{"formula": "O2Pu", "sg": "Fm-3m", "case": "P_O defect, 3.12% P doping", "xc": "PBEsol+U", "total spin moment per cell [μ_B]": 63, "max. atomic spin moment m_s [μ_B]": 3.672}
{"formula": "FeWO4Cl", "sg": "P4/nmm", "case": "neutral W vacancy, 28-atom cell", "xc": "rVV10", "remark": "not the ground state; doubtful: the result may have an error that comes from the set-up or the analysis", "max. atomic spin moment m_s [μ_B]": 2.268}
{"formula": "PdSe", "sg": "P63/mmc", "experiment": "PdSe (P42/mbc): volume = 19.50 Å³/atom (153 K, diffraction)", "xc": "SevenNet-l3i5 (machine-learned potential)", "mean atomic volume [Å^3/atom]": 19.0}
{"formula": "La2CoAg", "sg": "P21/m", "case": "(010) surface, 4.5 Å film", "xc": "HSE06", "remark": "doubtful: it includes the strain energy of another functional's geometry", "surface energy per unit area [J/m^2]": 0.70}
{"formula": "ordered Sc0.6Ga0.4N", "sg": "Immm", "case": "(010) face, film thickness 8.9 Å", "xc": "MS-PBEl", "ionisation energy [eV]": 3.94}
{"formula": "GeNTi2", "sg": "R-3m", "xc": "r2SCAN+rVV10", "electronic density of states near the Fermi level (within about 0.4 eV) [states/eV per atom]": 0.639}
{"formula": "C2N4Si", "sg": "Pn-3m", "case": "Be_Si defect, 1 in every 8 substituted", "xc": "PBEsol", "total spin moment per cell [μ_B]": 2, "max. atomic spin moment m_s [μ_B]": 0.103}
{"formula": "CSnY2", "sg": "P6_3/mmc", "case": "(11-20) face, film thickness 7.2 Å", "xc": "LDA", "remark": "doubtful", "electronic density of states near the Fermi level (within about 0.2 eV) [states/eV per atom]": 0.502}
{"formula": "InZr3", "sg": "P6_3/mmc", "xc": "SOGGA11", "electronic density of states near the Fermi level (within about 0.4 eV) [states/eV per atom]": 0.965}
{"formula": "Bi2GeSe5Sn", "sg": "Cm", "case": "(010) face, film thickness 8.7 Å", "xc": "r2SCAN", "calculated bandgap energy [eV]": 0.53}
{"formula": "In4La2MgZn3", "sg": "P-4m2", "case": "Zn_In^{0} defect (site 1 of 3), 30-atom supercell", "xc": "r2SCAN", "average outward displacement of the defect's nearest neighbors [Å]": -0.143, "largest displacement of a host atom [Å]": 0.147}
{"formula": "In7N2P2Sb3", "sg": "R3m", "case": "V_In^{0} defect (site 1 of 7), 42-atom supercell, referenced to the pure elements", "xc": "r2SCAN", "formation enthalpy [eV]": 0.22}
{"formula": "F3InMn", "sg": "C2/m", "case": "(100) face, film thickness 10.8 Å", "xc": "HISS", "remark": "not the ground state", "calculated bandgap energy [eV]": 3.46}
{"formula": "CGa2Mo2", "sg": "P6_3/mmc", "case": "Ni_Ga defect, 1 in every 16 substituted", "xc": "PBEsol", "electronic density of states near the Fermi level (within about 0.4 eV) [states/eV per atom]": 0.494}
{"formula": "Rh5Ti6V", "sg": "C2/m", "case": "Ni_Rh defect (next to 4 Rh, 8 Ti and 2 V), 1 in every 15 substituted", "xc": "PBEsol", "substitution energy E_sub [eV]": 0.92}
{"formula": "AlAs6Ga3In2", "sg": "P-4m2", "case": "Cd_Ga defect (site 2 of 2), 1 in every 6 substituted", "xc": "HSE06", "remark": "doubtful: it includes the strain energy of another functional's geometry", "substitution energy E_sub [eV]": 1.33}
{"formula": "MgZn6Te7", "sg": "R3m", "case": "neutral Te-on-Zn antisite (site 6 of 6), 42-atom cell", "xc": "PBEsol", "average outward displacement of the defect's nearest neighbors [Å]": 0.304, "largest displacement of a host atom [Å]": 0.472}
{"formula": "cubic CaO3Si perovskite", "sg": "Pm-3m", "case": "Sn_Si defect, 1 in every 8 substituted", "xc": "CAM-B3LYP", "calculated max. energy gap near E_F [eV]": 8.691, "calculated gap between the highest occupied and lowest unoccupied levels [eV]": 8.691}
{"formula": "Mo4Ta4W3", "sg": "C2/m", "case": "(110) face, film thickness 8.9 Å", "xc": "PET-OMAD-S (machine-learned potential)", "surface energy per unit area [J/m^2]": 3.17}
{"formula": "MoNbW", "sg": "C2/m", "case": "(110) face, film thickness 7.8 Å", "xc": "WC", "electronic density of states near the Fermi level (within about 0.2 eV) [states/eV per atom]": 0.925}
{"formula": "AlPd12Sc3", "sg": "P4/mmm", "case": "Au_Pd defect (site 2 of 5), 1 in every 24 substituted", "xc": "r2SCAN", "electronic density of states near the Fermi level (within about 0.4 eV) [states/eV per atom]": 0.596}
{"formula": "HgMnO3", "sg": "R-3", "case": "Hg_Mn^{0} defect, 40-atom supercell", "xc": "PBEsol+DMFT", "largest lasting magnetic moment of any d shell in the paramagnetic regime [μ_B]": 2.910, "largest instantaneous d-shell moment m_inst [μ_B]": 3.122}
{"formula": "CuO7P2Zn", "sg": "C2/c", "xc": "HSE06", "lattice parameter a [Å]": 9.543, "lattice parameter b [Å]": 8.224, "lattice constant c [Å]": 6.749, "calculated density [g/cm3]": 4.175, "average nearest-neighbor distance [Å]": 1.602, "conventional-cell β [deg]": 114.5}
{"formula": "Al2Co2Cu", "sg": "I4/mmm", "case": "V_Cu^{0} defect, 25-atom supercell, referenced to the pure elements", "xc": "LDA", "remark": "doubtful: it includes the strain energy of another functional's geometry", "formation enthalpy [eV]": 0.51}
{"formula": "cubic antiperovskite BrK3O", "case": "S_O defect, 12.5% S doping", "xc": "WC", "calculated max. energy gap near E_F [eV]": 1.003, "calculated gap between the highest occupied and lowest unoccupied levels [eV]": 1.003}
{"formula": "Mg2NiPdO6", "sg": "R3", "xc": "HSE06", "mean atomic volume [Å^3/atom]": 9.8}
{"formula": "Al5CuIrNi3", "sg": "P4mm", "xc": "r2SCAN", "mean atomic volume [Å^3/atom]": 12.3}
{"formula": "CsCl-type AlRh", "xc": "LDA", "calculated bandgap energy [eV]": 0.00}
{"formula": "BaLi2Mg2Si2", "sg": "R-3m", "case": "Ga_Li defect, 1 in every 14 substituted", "xc": "BLYP", "remark": "doubtful: it includes the strain energy of another functional's geometry", "substitution energy E_sub [eV]": 0.47}
{"formula": "Ni3Si4", "sg": "C2/m", "case": "(010) surface, 3.6 Å film", "xc": "PET-OMat-S (machine-learned potential)", "surface energy per unit area [J/m^2]": 1.39}
{"formula": "BiKSr", "sg": "P4/nmm", "xc": "PET-OMAD-S (machine-learned potential)", "stiffness matrix element C44 [GPa]": 3.64, "Poisson's ratio (Hill)": 0.316, "aggregate compressional wave velocity V_P [km s⁻¹]": 2.278, "polycrystalline transverse sound velocity [km s⁻¹]": 1.181, "θ_D from elastic constants [K]": 110.9}
{"formula": "Ga7PdY2", "sg": "P-4m2", "case": "V_Ga^{0} defect (site 5 of 5), 30-atom supercell", "xc": "HSE06", "electronic density of states near the Fermi level (within about 0.4 eV) [states/eV per atom]": 0.271}